Simulation summary

At the MACE-MPA-0 (machine-learned potential) level, TiNb2Co6Ga3 (space group Immm) shows a G_H of 64.00 GPa, a modulus of elasticity (Hill average) of 173.6 GPa, a highest Γ-point phonon frequency of the simulation cell of 248.2 cm^-1, a mixing enthalpy with respect to Fm-3m TiCo2Ga and Fm-3m NbCo2Ga of 1.501 meV per atom, a Poisson's ratio (Voigt–Reuss–Hill average) of 0.356 and a longitudinal sound velocity v_l (polycrystalline) of 5.783 km/s.
At the MACE-MPA-0 (machine-learned potential) level, In2Ga2BSb5 (space group #119) shows a G_H of 20.37 GPa, a modulus of elasticity (Hill average) of 53.73 GPa, a C11 of 77.95 GPa, a C12 of 20.44 GPa, a C13 of 43.69 GPa and a C33 of 80.31 GPa.
According to PET-MAD-S 1.6+D3(BJ) (machine-learned potential), SrY2O4 (space group Fd-3m) has a G_H of 41.13 GPa, a modulus of elasticity (Hill average) of 110.1 GPa, a C11 of 147.9 GPa, a C12 of 96.13 GPa, a C44 of 56.07 GPa and a Poisson's ratio (Voigt–Reuss–Hill average) of 0.338. In experiments on SrY2O4 (CaFe2O4 type, orthorhombic, Pnma), the Young's modulus is 162 GPa (ceramic, 298 K, about 99% dense, ultrasonic pulse-echo). In experiments on SrY2O4 (Pnma), the shear modulus is 64 GPa (polycrystal, 99% dense, ultrasonic pulse-echo).
According to PET-OMat-S (machine-learned potential), W2RuPt3Ni2 (space group #69) has a G_H of 100.5 GPa, a modulus of elasticity (Hill average) of 267.7 GPa, a highest Γ-point phonon frequency of the simulation cell of 199.0 cm^-1, a Poisson's ratio (Voigt–Reuss–Hill average) of 0.331, a longitudinal sound velocity v_l (polycrystalline) of 4.836 km/s and an isotropic aggregate V_S of 2.429 km/s.
At the PBEsol level, Ca4Cd4Si3Ge (space group I4mm) shows a G_H of 35.19 GPa, a modulus of elasticity (Hill average) of 87.37 GPa, a highest Γ-point phonon frequency of the simulation cell of 254.1 cm^-1, a mixing enthalpy with respect to P4/nmm CaCdGe and P4/nmm CaCdSi of 0.142 meV per atom, a Poisson's ratio (Voigt–Reuss–Hill average) of 0.241 and a longitudinal sound velocity v_l (polycrystalline) of 4.687 km/s.
At the PBEsol level, ordered HgS0.5Se0.25Te0.25 (space group #121) shows a G_H of 13.47 GPa, a modulus of elasticity (Hill average) of 37.22 GPa, a C11 of 62.85 GPa, a C12 of 47.27 GPa, a C13 of 46.96 GPa and a C33 of 63.24 GPa.
According to PBEsol, CsClF6 (space group #148) has a G_H of 4.98 GPa, a modulus of elasticity (Hill average) of 12.85 GPa, a C11 of 17.53 GPa, a C12 of 5.17 GPa and a C13 of 4.76 GPa.
According to PBEsol, YLu5WO12 (space group #1) has a G_H of 71.17 GPa, a modulus of elasticity (Hill average) of 185.8 GPa, a highest Γ-point phonon frequency of the simulation cell of 788.7 cm^-1, a mixing enthalpy with respect to R-3 Y6WO12 and R-3 Lu6WO12 of 0.641 meV per atom, a Poisson's ratio (Voigt–Reuss–Hill average) of 0.305 and a longitudinal sound velocity v_l (polycrystalline) of 5.257 km/s.
At the PBEsol level, ordered Hg0.25Cd0.75S0.5Se0.5 (space group #25) shows a G_H of 15.92 GPa, a modulus of elasticity (Hill average) of 43.63 GPa, a Poisson's ratio (Voigt–Reuss–Hill average) of 0.371, a longitudinal sound velocity v_l (polycrystalline) of 3.609 km/s and an isotropic aggregate V_S of 1.636 km/s.
According to MACE-MPA-0 (machine-learned potential), Ta5TiC3 (space group #156) has a G_H of 107.9 GPa, a modulus of elasticity (Hill average) of 284.1 GPa, a C11 of 453.5 GPa, a C12 of 156.9 GPa, a C13 of 160.2 GPa and a C33 of 469.1 GPa.
At the EAM (force field) level, ordered Mo1.5W1.5Pt (space group #155) shows a G_H of 117.6 GPa, a modulus of elasticity (Hill average) of 312.0 GPa, a C11 of 450.7 GPa, a C12 of 217.2 GPa, a C13 of 235.8 GPa and a C33 of 427.5 GPa.
According to PBEsol, chalcopyrite CuGaS2 has a G_H of 37.99 GPa, a modulus of elasticity (Hill average) of 99.54 GPa, a C11 of 118.4 GPa, a C12 of 71.46 GPa, a C13 of 71.93 GPa and a C33 of 119.0 GPa.